Calculations on silver tantalate (R3c, #161) with PBE yield an enthalpy of formation of -2.0 eV/atom.
Calculations on molybdenum with MS2 yield a cell length a of 3.141 angstrom. As measured, Mo (Im-3m) has a = 3.147 Å (bcc, 298 K).
Calculations on orthorhombic silver(I) chromate with PBEsol yield an average volume per atom of 13 Å3/atom. Experimentally, it has a volume of 13.99 Å³/atom (diffraction).
With BLYP, we obtain for cesium hexafluorohafnate (P-3m1, #164) (remark: the highest polar mode's) a zone-center TO phonon frequency of 439 1/cm.